First-principles data

## Cd3 Mg3 S2 Se4 (#156), S-site Br (next to 4 Mg), on 1 of 8 sublattice sites
hybrid DFT (HSE06) results
calculated widest gap near the Fermi level: 1.764 eV
calculated gap between filled and empty levels: 0.000 eV

## delafossite ScCuO$_{2}$ (#166)
DD-PBE0 results
calculated widest gap near the Fermi level: 3.641 eV
calculated gap between filled and empty levels: 3.641 eV
lab value: optical gap 3.88 eV (3-layer polytype, powder, UV-vis absorption spectra)